| compound | symmetry | case | method | result | experiment |
|---|---|---|---|---|---|
| CuSbTe | P2_13 | - | r²SCAN+SOC | density of electronic states g(E) within roughly 0.4 eV on either side of the Fermi level 0.503 states/eV per atom | - |
| Ba5Al5P | P-6m2 | neutral P vacancy, 44-atom cell | r²SCAN+SOC | density of electronic states g(E) within roughly 0.4 eV on either side of the Fermi level 0.432 states/eV per atom | - |
| CoNi3Al4 | C2/m | - | HSE06 | density of electronic states g(E) within roughly 0.4 eV on either side of the Fermi level 0.228 states/eV per atom; spin polarization around the Fermi energy -3.05 %; largest local magnetic moment (spin contribution) 1.441 μ_B | - |
| Nb3WCr8 | P3m1 | - | r2SCAN | density of electronic states g(E) within roughly 0.4 eV on either side of the Fermi level 1.091 states/eV per atom | - |
| NiAuCu2Zn4 | R-3m | - | r2SCAN | density of electronic states g(E) within roughly 0.4 eV on either side of the Fermi level 0.278 states/eV per atom | - |
| tetragonal ZnV2O4 | - | - | PBEsol | density of electronic states g(E) within roughly 0.4 eV on either side of the Fermi level 0.614 states/eV per atom; largest local magnetic moment (spin contribution) 1.342 μ_B | ordered moment 0.65 μB (for V, 1.8 K, neutron powder diffraction) |
| NbW3Ni4Ge4 | Pm | - | PBEsol | density of electronic states g(E) within roughly 0.4 eV on either side of the Fermi level 0.480 states/eV per atom | - |
| TaNb4Ge3 | C2/c | - | HSE06 | density of electronic states g(E) within roughly 0.4 eV on either side of the Fermi level 0.411 states/eV per atom | - |